Computed values

trigonal V3Se4Te2 (space group P3m1), spins antiparallel between neighbouring (11-20) planes by rev-vdW-DF2 (remark: doubtful: the cells may differ in a second way, such as a distortion that only some of them made, so their differences needn't come from the stated change) => volume per atom 21.2 Å^3/atom
orthorhombic Co2InAsP (space group Fmm2), with the lattice vectors of MgCo2AsP by r2SCAN => density of states N(E) averaged over approximately E_F ± 0.2 eV 0.695 states/eV per atom
NaB6C (space group Amm2) by DD-r2SCANH => calculated direct gap E_g,dir 2.664 eV
orthorhombic Ni5Pt6Mn (space group Immm) by r2SCAN => volume per atom 13.4 Å^3/atom
monoclinic C13H11Br2N2Sb (space group Cm), pressurized to 8 GPa by r2SCAN => volume per atom 9.3 Å^3/atom [expt.: C13H11Br2N2Sb (Cm) at ambient pressure: volume 12.23 Å³/atom (120 K, diffraction)]
monoclinic Cd2SrF6 (space group C2/m) by vdW-DF3-opt1 => calculated direct gap E_g,dir 3.907 eV
Au2Ag6Bi (space group Immm), at 1.5 GPa by HSE06 => calculated energy gap 0.00 eV
tetragonal Mo5W2 (space group I4/mmm) by LDA => density of states N(E) averaged over approximately E_F ± 0.2 eV 0.592 states/eV per atom
monoclinic AuKCl4 (space group P21/c), uniaxial strain ∥ [010]: +0.8% by WC (remark: doubtful) => hole effective mass (harmonic mean over directions) 3.029 m₀
Ga2Se3S2 (space group Cm) by PBEsol (remark: doubtful) => electron band mass 0.24 m₀
tetragonal SiS2 (space group P42/nmc), with the lattice vectors of GeS2 by rVV10 (remark: doubtful: a control may not isolate what it is meant to, or may not be quite as described) => bulk elastic modulus 26 GPa
tetragonal TiCa2O4 (space group P4122) by r2SCAN => volume per atom 13.6 Å^3/atom
orthorhombic IrRuO4 (space group Cmmm), uniaxial strain ∥ [010]: +1% by PBEsol => volume per atom 10.5 Å^3/atom
HfSTe (space group P21/m) by r2SCAN+rVV10 => heat of formation -1.42 eV atom⁻¹
monoclinic Ga4CaO7 (space group C2/c), uniaxial strain ∥ [100]: +1.6% by PBEsol => volume per atom 13.6 Å^3/atom [expt.: unstrained Ga4CaO7 (C2/c): volume 13.36 Å³/atom (diffraction)]
CoRh3P4S4 (space group R3) by LDA (remark: doubtful: it includes the strain energy of another functional's geometry) => heat of formation -0.92 eV atom⁻¹
HfMgTi2Bi2 (space group I4mm) by PBEsol+DMFT => largest persistent d-electron local moment in the paramagnet 0.350 μ_B, maximum equal-time d-shell moment 1.718 μ_B, ratio of the quasiparticle effective mass to the band mass 1.261
tetragonal Cu2BaS4 (space group I41/a) by MACE-MPA-0 (machine-learned potential) (remark: without LO-TO splitting) => highest phonon wavenumber at q = 0 (without LO–TO splitting) 344 cm-1
tetragonal InCu3Au4 (space group I4/mmm), uniaxial strain ∥ [100]: +1.6% by PBEsol (remark: doubtful) => strain energy per atom 0.782 meV/atom
tetragonal MnCs2F5 (space group P4/mmm) by rSCAN (remark: not the ground state; doubtful: it includes the strain energy of another functional's geometry) => heat of formation -3.03 eV atom⁻¹
hexagonal RuAlTi2N4 (space group P-6m2) by PBEsol => calculated energy gap 0.00 eV
tetragonal SrBaO2 (space group P4/mmm) by PBEsol => elastic modulus C33 154.9 GPa, elastic modulus C44 42.19 GPa, Hill-averaged Poisson ratio 0.270, longitudinal sound velocity v_l (polycrystalline) 5.069 km s⁻¹, aggregate shear-wave velocity V_S 2.846 km s⁻¹, Debye temperature from elastic constants 354.1 K
SrAg3Al2 (space group P6/mmm), -1.5% uniaxial strain along [0001] by r2SCAN => a 5.821 Å, c-axis lattice parameter 4.202 Å, volumetric mass density 6.265 g/cc, average nearest-neighbor distance 2.802 Å, d_min(Ag–first shell) 2.690 Å, longest Ag bond length in the first coordination shell 2.910 Å
Sn2Hg3Se2Te3 (space group C2/m) by r2SCAN => heat of formation -0.18 eV atom⁻¹
tetragonal PdCoTi2 (space group P4/mmm) by PBEsol => volume per atom 13.8 Å^3/atom
trigonal SnTiS2Se2 (space group P-3m1) by rev-vdW-DF2+SOC => density of states N(E) averaged over approximately E_F ± 0.2 eV 0.152 states/eV per atom
CO2 (space group P42/mnm), at 0.5 GPa by DD-r2SCANH => calculated energy gap 11.83 eV
triclinic AuCdF5 (space group P-1) by PBEsol (remark: doubtful) => volume per atom 16.5 Å^3/atom
CoRu2 (space group Cmcm) by HSE06 => density of states N(E) averaged over approximately E_F ± 0.2 eV 0.753 states/eV per atom
monoclinic SbIn3Te6 (space group P21/m) by SevenNet-l3i5+D3(BJ) (machine-learned potential) => Hill shear modulus 10.37 GPa, aggregate Young's modulus Y (VRH) 27.39 GPa, Hill-averaged Poisson ratio 0.321, longitudinal sound velocity v_l (polycrystalline) 2.476 km s⁻¹, aggregate shear-wave velocity V_S 1.272 km s⁻¹, Debye temperature from elastic constants 133.7 K
orthorhombic GeH2ClI (space group Pna21), pressurized to 8 GPa by HSE06+D3 => calculated energy gap 4.11 eV
Ti2VAu (space group Ama2) by PBEsol+SOC => density of states N(E) averaged over approximately E_F ± 0.2 eV 0.841 states/eV per atom